Computed values

With DFT-r2SCAN, we obtain for calcium orthovanadate (C2/c) a cell volume per atom of 12.6 Å3/atom.

With DFT-r2SCAN, we obtain for Cu2La3Si3 (Cmcm) a cell volume per atom of 22.6 Å3/atom.

Experimentally, CuKO (I4/mmm) has a volume of 19.82 Å³/atom (diffraction). With r2SCAN+U, we obtain for CuKO (I4/mmm) a cell volume per atom of 19.5 Å3/atom.

With r2SCAN+rVV10, we obtain for AuIn24As7Se24 (P1) a cell volume per atom of 29.2 Å3/atom.

With DFT-r2SCAN, we obtain for Hg3O5As (P21/c) a cell volume per atom of 15.9 Å3/atom.

Calculations on TiW8 (R-3) with DFT-r2SCAN yield a cell volume per atom of 15.8 Å3/atom.

With HSE06+D3, we obtain for HfSe2IBr (C2) a cell volume per atom of 28.2 Å3/atom.

With HSEsol, we obtain for Be16Hg16Te31Se (C2) a cell volume per atom of 26.9 Å3/atom.

With HSE06+D3, we obtain for In2SnTe (I-42d) a cell volume per atom of 34.6 Å3/atom.

With DFT-r2SCAN, we obtain for Ag3YTe3 (R-3) a cell volume per atom of 27.8 Å3/atom.

With DFT-r2SCAN, we obtain for Mg5Tc2 (P63/mmc) a cell volume per atom of 19.1 Å3/atom.

Calculations on HgGeSe (P21/m) with r2SCAN+rVV10 yield a cell volume per atom of 24.3 Å3/atom.

Calculations on CdCa5O6 (C2/m) with DFT-r2SCAN yield a cell volume per atom of 13.6 Å3/atom.

Measurements on Cu4O9As2 (P-1) find a volume of 12.00 Å³/atom (diffraction). Calculations on Cu4O9As2 (P-1) with DFT-r2SCAN yield a cell volume per atom of 12.1 Å3/atom.

With DFT-r2SCAN, we obtain for YRhGe (Pnma) a cell volume per atom of 18.7 Å3/atom.

Calculations on Sn4Ag4Sr3 (Immm) with DFT-r2SCAN yield a cell volume per atom of 27.8 Å3/atom.

Experiment gives MgS (Fm-3m) a volume of 17.61 Å³/atom (diffraction). With DFT-r2SCAN, we obtain for magnesium sulfide (F-43m) a cell volume per atom of 22.7 Å3/atom.

Calculations on Fe6MnGe (P-6m2) with DFT-r2SCAN yield a cell volume per atom of 12.2 Å3/atom.

Measurements on TaSe2 (P63/mmc) find a volume of 21.58 Å³/atom (diffraction). With r2SCAN+rVV10, we obtain for 2H-tantalum diselenide (P63/mmc) (no spin) a cell volume per atom of 22.1 Å3/atom.

Calculations on V2Zr2N3 (C2/m) with DFT-r2SCAN yield a cell volume per atom of 11.6 Å3/atom.

Calculations on TaThC2 (Pnma) with DFT-r2SCAN yield a cell volume per atom of 15.0 Å3/atom.

Calculations on PdNiSi2 (P21/m) with DFT-r2SCAN yield a cell volume per atom of 13.4 Å3/atom.

Calculations on CdBeS2 (Pna21) with DFT-HSE06 yield a cell volume per atom of 19.1 Å3/atom.

Calculations on L21 TiFe2Si with DFT-r2SCAN yield a cell volume per atom of 11.2 Å3/atom.